Calculated properties

We ran PBE+D3(BJ) on SbGaSe$_2$Te in Pm, No. 6 (+3% uniaxial strain along [100]) and found that its unit-cell parameter a is 7.116 angstrom, its length of lattice vector b is 3.894 angstrom, its unit cell dimension c is 9.570 angstrom, its density is 6.162 g/cm³, its average distance from each atom to its closest neighbor is 2.722 angstrom and its shortest Ga–neighbor distance in the first coordination shell is 2.551 angstrom.
We ran PBE+D3(BJ) on BaSiN$_2$ in P3m1, No. 156 and found that its density is 5.123 g/cm³, its average distance from each atom to its closest neighbor is 1.926 angstrom, its unit-cell parameter a is 3.302 angstrom, its unit cell dimension c is 6.639 angstrom and its average distance from the Ba site to its 3 nearest neighbors is 2.399 angstrom.
We ran DFT (PBEsol) on lead zirconate titanate 50/50 in P4mm, No. 99 (-3.6% biaxial strain in the (100) plane) and found that its average volume per atom is 12.8 Å3/atom.
We ran DFT (PBEsol) on Sc$_2$InGaO$_6$ in P$\bar{6}$m2, No. 187 (at 6 GPa) and found that its average volume per atom is 11.5 Å3/atom.
We ran PET-OMAD-S (machine-learned potential) on ordered AgI$_{0.5}$Br$_{0.5}$ in P4/mmm, No. 123 and found that its energy relative to the ordered P4/nmm structure is 2.223 meV per atom.
When orthorhombic tridymite (SiO2) in C2221 is calculated with DFT-LDA, the average volume per atom is 13.5 Å3/atom. Experimentally, it has a volume of 15.08 Å³/atom (diffraction).
When ZrCrN2 in P-6m2 is calculated with DFT (PBEsol), the average volume per atom is 9.9 Å3/atom.
We ran DFT (r2SCAN) on cadmium metastannate in C2/m, No. 12 (-2.4% uniaxial strain along [010]) and found that its conduction-band effective mass is 0.22 m_0.
When diantimony trisulfide in C2/m, No. 12 is calculated with r2SCAN+D3(BJ), the average volume per atom is 25.5 Å3/atom. In the lab, Sb2S3 (Pnma) shows a volume of 24.41 Å³/atom (diffraction).
We ran DFT (r2SCAN) on ZrTiWSi$_6$ in P2, No. 3 (+0.75% biaxial strain in the (001) plane) and found that its d$_{max}$ from W to its first coordination shell is 2.809 angstrom and its strain along the (001) plane normal is -0.303 %.
We ran PBE+D3(BJ) on NbWN₂Cl₂ in Cm (-1.2% biaxial strain in the (100) plane) and found that its unit-cell parameter a is 11.15 angstrom, its length of lattice vector b is 3.039 angstrom, its unit cell dimension c is 5.270 angstrom, its density is 7.075 g/cm³, its average distance from each atom to its closest neighbor is 2.175 angstrom and its shortest W–neighbor distance in the first coordination shell is 1.981 angstrom.
We ran vdW-DF-cx on CuGaAsCl in I212121 and found that its calculated lowest direct band-gap energy E$_{dir}$ is 0.257 eV.
When CsAuCuCl$_3$ in Ama2, No. 40 (-1.6% uniaxial strain along [100]) is calculated with DFT (PBE), the strain energy per atom is 0.359 meV per atom and the stress along the uniaxial loading direction (positive for tension) is -0.234 GPa.
When K$_4$Au$_6$S$_5$ in P31m, No. 157 is calculated with DFT (PBEsol), the calculated band gap is 2.00 eV.
When 4H-stannic sulfide (+1.6% biaxial strain in the (0001) plane) is calculated with GW (G0W0@PBE), the calculated band gap is 1.73 eV. Experiment gives unstrained SnS2 (4-layer polytype, P63mc) a band gap of 2.22 eV (optical absorption).
We ran PET-OMat-S (machine-learned potential) on W$_5$Mo$_2$N$_7$ in P$\bar{6}$m2, No. 187 and found that its softest optical mode frequency at q = 0 (negative if unstable) is 36.81 cm-1.
We ran DFT (PBE) on Au$_3$TaS$_2$Te$_2$ in Cmm2, No. 35 (-0.8% biaxial strain in the (010) plane) and found that its calculated band gap is 0.68 eV.
When BaMoS$_4$ in I4$_1$/a, No. 88 (-3% uniaxial strain along [001], other dimensions held) is calculated with DFT (r2SCAN), the hole conductivity effective mass (directional harmonic mean) is 1.255 m_0, the strain energy per atom is 4.336 meV per atom and the stress along the uniaxial loading direction (positive for tension) is -1.576 GPa.
When Sr$_2$ZrTiO$_6$ in Pmna, No. 53 is calculated with DFT (PBE), the calculated lowest direct band-gap energy E$_{dir}$ is 2.134 eV.
We ran DFT (PBEsol) on HfW$_3$Mo$_2$N$_6$ in P$\bar{3}$m1, No. 164 and found that its unit-cell parameter a is 2.855 angstrom, its unit cell dimension c is 17.21 angstrom, its density is 13.74 g/cm³, its average distance from each atom to its closest neighbor is 2.174 angstrom, its shortest Mo–neighbor distance in the first coordination shell is 2.173 angstrom and its d$_{max}$ from Mo to its first coordination shell is 2.178 angstrom.
When Sc4InN5 in Immm (+2.4% uniaxial strain along [001]) is calculated with DFT-LDA, the hole conductivity effective mass (directional harmonic mean) is 0.456 m_0, the strain energy per atom is 6.711 meV per atom and the stress along the uniaxial loading direction (positive for tension) is 8.253 GPa.
We ran GFN1-xTB (tight binding) on InGa$_2$As$_3$ in P3m1, No. 156 and found that its Voigt–Reuss–Hill shear modulus is 23.46 GPa, its E$_{VRH}$ is 62.18 GPa, its elastic stiffness c11 is 92.30 GPa, its elastic stiffness c12 is 42.07 GPa, its elastic stiffness c13 is 39.37 GPa and its elastic stiffness c33 is 107.3 GPa.
We ran DFT (PBEsol) on NbW$_2$Mo$_2$Si$_{10}$ in Fmmm, No. 69 (+0.8% biaxial strain in the (100) plane) and found that its mean density of states in a window of roughly ±0.4 eV centred on E$_F$ is 0.219 states/eV per atom, its strain energy per atom is 2.874 meV per atom and its average in-plane stress (tensile positive) is 4.283 GPa.
When Ga$_7$As$_6$Sb in I$\bar{4}$m2, No. 119 (+0.8% biaxial strain in the (001) plane) is calculated with DFT (PBEsol), the strain energy per atom is 0.889 meV per atom and the average in-plane stress (tensile positive) is 0.841 GPa.